Simulation summary

formula & space group & case & measured & method & remark & result \\
\hline
rhombohedral MgCd3S2Se2 & R3m & (11-20) surface, 6.3-Å-thick slab & - & r²SCAN+D3(BJ)-ATM & - & E_vac − E_VBM 6.03 eV \\
orthorhombic lead tin sulfide (Pb3SnS4) & Cmmm & Al_Pb defect (site 2 of 2), 1 out of 12 & - & PBEsol & - & substitution energy E_sub -0.20 eV \\
GeO2 & I4/m & V substituting for Ge, 25% V & undoped GeO2 (amorphous): optical gap = 5.63 eV & r²SCAN50 & doubtful & calculated largest eigenvalue gap in the neighborhood of the Fermi level 6.096 eV \\
monoclinic Ba2Sc2Au2Te3Se3 & Pm & - & - & HSE06 & - & calculated electronic band gap 1.21 eV \\
SrLaCuTe3 & P-1 & neutral La-on-Sr antisite, 36-atom cell, from the pure elements & - & r2SCAN & - & defect formation energy 0.34 eV \\
CaZnGa3 intermetallic & - & (100)-oriented film, ca. 8 Å thick, outermost calcium exchanged for europium & - & r2SCAN & - & workfunction 3.86 eV \\
tetragonal NbNi2 intermetallic & I4/mmm & - & - & PBEsol & - & atomic volume 12.8 Å³ per atom \\
tetragonal zirconium germanate & I4_1/amd & (110) surface, 7.1-Å-thick slab & - & PBEsol & - & calculated minimum vertical band gap 3.442 eV \\
tetragonal NbW5Mo4 intermetallic & P4/mmm & (110) surface, 8.9-Å-thick slab & - & HISS & - & calculated electronic band gap 0.00 eV \\
cubic YPtPdIn intermetallic & F-43m & (110) surface, 11.8-Å-thick slab & - & HSEsol & doubtful: it includes the strain energy of another functional's geometry & γ_surf 1.20 J/m² \\
HgTeSe2 & - & As substituting for Se in a sheet, 1 in 24 & - & r²SCAN+D3(BJ)-ATM & - & total spin moment m_s of the cell 1 μB; largest atomic spin magnetic moment 0.099 μB \\
triclinic Ga7HgP4As4 & P1 & intermediate defect pair & - & LDA & - & calculated E_LUMO − E_HOMO 0.000 eV \\
orthorhombic MgCu2SiS4 & Pmn2_1 & As_Cu defect, 1 out of 8 & undoped MgCu2SiS4 (Pmn21): band gap = 3.2 eV (powder, UV/Vis/NIR diffuse reflectance) & HSE06 & - & calculated largest eigenvalue gap in the neighborhood of the Fermi level 2.304 eV; calculated E_LUMO − E_HOMO 2.304 eV \\
rhombohedral BaLa2Pt intermetallic & R-3m & (11-20) surface, 8.4-Å-thick slab & - & r2SCAN & - & γ_surf 0.70 J/m² \\
rhombohedral PdAu2 intermetallic & R-3m & (10-11) surface, 6.1-Å-thick slab & - & PET-OMat-S (machine-learned potential) & - & γ_surf 1.15 J/m² \\
monoclinic francium cadmium iodide (FrCdI3) & C2/m & (001) surface, 12.2-Å-thick slab & - & r2SCAN & - & γ_surf 0.06 J/m² \\
tetragonal MgIn8 intermetallic & I4/mmm & Zn_Mg defect, 1 out of 4 & - & r²SCAN+D3(BJ)-ATM & doubtful & average DOS within approximately ±0.4 eV of the Fermi level 0.434 states/eV per atom \\
In4Al4As3Sb5 & Fmm2 & neutral As-on-Al antisite (next to 2 As and 2 Sb), 32-atom cell & - & vdW-DF3-opt2 & - & calculated E_LUMO − E_HOMO 0.000 eV \\
Ti3TaCo8 & P-4m2 & - & - & EAM (force field) & - & K_0 169 GPa \\
BaSrPdAl & R3m & (11-20) surface, 6.6 Å film & - & HSE03 & - & average DOS within approximately ±0.2 eV of the Fermi level 0.805 states/eV per atom \\
zinc-blende lithium bromide & - & S_Br defect, 1 out of 27 & undoped LiBr (NaCl structure, Fm-3m): band gap = 7.6 eV & r2SCAN & - & calculated largest eigenvalue gap in the neighborhood of the Fermi level 4.891 eV; calculated E_LUMO − E_HOMO 0.000 eV \\
tetragonal VW8 intermetallic & I4/mmm & (110) surface, 19.9-Å-thick slab & - & r²SCAN+rVV10 & doubtful & average DOS within approximately ±0.2 eV of the Fermi level 0.534 states/eV per atom \\
cubic barium hexaboride & Pm-3m & (311) surface, 3.8-Å-thick slab & - & HSE12s & - & E_vac − E_CBM 3.25 eV \\
rhombohedral yttrium rhodium germanide (Y2Rh3Ge) & R-3m & Ca_Y defect, 1 out of 8 & - & PBEsol & - & substitution energy E_sub 0.73 eV \\
beta-dichromium nitride & - & - & - & r2SCAN & - & average DOS within approximately ±0.4 eV of the Fermi level 1.028 states/eV per atom \\
monoclinic Ag2Cu7 intermetallic & C2/m & N_i^{0} defect, 27-atom simulation cell & - & r2SCAN & - & largest displacement of a host atom 0.155 angstrom \\
tetragonal NiCu2Al intermetallic & I4/mmm & (100) surface, 5.3-Å-thick slab & - & HSE06 & doubtful & workfunction 4.47 eV \\
orthorhombic TaW5Mo intermetallic & Fmm2 & - & - & PBEsol & - & calculated electronic band gap 0.00 eV \\
trigonal Ru5Ni3 intermetallic & P3m1 & - & - & HSE06 & - & average DOS within approximately ±0.4 eV of the Fermi level 0.686 states/eV per atom \\
Sc6Zr2O & C2/m & (100) surface, 17.4 Å film & - & HSE06 & - & calculated electronic band gap 0.00 eV \\
hexagonal Ni6ZnSn intermetallic & P-6m2 & Zn_Ni^{0} defect (site 2 of 2), 24-atom simulation cell & - & r²SCAN+rVV10 & - & average DOS within approximately ±0.4 eV of the Fermi level 0.852 states/eV per atom; largest atomic spin magnetic moment 0.244 μB \\
monoclinic cesium iron oxide (Cs4Fe2O5) & C2/c & Mg_Fe defect, 1 out of 8 & - & HSE06 & not the ground state; doubtful & calculated largest eigenvalue gap in the neighborhood of the Fermi level 1.680 eV \\